## KGeBrCl2 (Pnma, #62)
r2SCAN+rVV10 results
V/N: 28.8 A^3/atom

## NH3F (R-3m, #166)
r2SCAN+rVV10 results
V/N: 7.9 A^3/atom

## ZnSbBr4 (P-42c, #112)
r2SCAN+rVV10 results
V/N: 31.2 A^3/atom

## Ra2SrCa (P4/mmm, #123)
PBEsol results
V/N: 55.9 A^3/atom

## Lu7Ru2Te2 (Imm2)
r2SCAN+rVV10 results
V/N: 24.4 A^3/atom

## LuMgPd2 (R-3m)
r2SCAN results
V/N: 18.1 A^3/atom

## ScSCl (P21/m)
rev-vdW-DF2 results
V/N: 23.1 A^3/atom

## Sc6RuSb2 (P-62m, #189)
PBE results
V/N: 22.4 A^3/atom

## Ra2Bi (I4/mmm)
r2SCAN+rVV10 results
V/N: 49.0 A^3/atom

## MnCoNiGe (F-43m, #216)
r2SCAN results
V/N: 12.1 A^3/atom

## Nb4CoP (P4/mcc, #124)
r2SCAN results
V/N: 15.6 A^3/atom
expt.: volume = 15.58 Å³/atom (diffraction)

## Y2Ir (Pbcm, #57)
r2SCAN results
V/N: 25.8 A^3/atom

## CuPtO2 (Pmmm, #47)
r2SCAN results
V/N: 11.9 A^3/atom

## GaSe (P-6m2)
rev-vdW-DF2 results
V/N: 25.0 A^3/atom
expt.: volume = 24.14 Å³/atom (diffraction)

## HgW2S4 (P-6m2, #187)
r2SCAN+rVV10 results
V/N: 22.7 A^3/atom

## Hg2(OH)Cl (P21/m, #11)
r2SCAN+D4 results
V/N: 19.7 A^3/atom

## RbBaInAs2 (Cmc21, #36)
HSE06 results
V/N: 34.9 A^3/atom

## Cs3LiGa8 (I-4m2)
r2SCAN results
V/N: 27.1 A^3/atom

## PbICl3 (C2/m)
r2SCAN+rVV10 results
V/N: 31.5 A^3/atom

## Na3InSiO5 (Pna21)
r2SCAN results
V/N: 13.9 A^3/atom

## Na2Pd (I4/mmm, #139), NSP calculation
r2SCAN results
V/N: 23.4 A^3/atom

## TiGeO4 (Cmcm, #63)
r2SCAN results
V/N: 11.6 A^3/atom

## Ga2Sb2Te5 (R3m, #160)
r2SCAN+rVV10 results
V/N: 32.0 A^3/atom

## TiPN3 (C2/c, #15), NSP calculation
r2SCAN results
V/N: 10.5 A^3/atom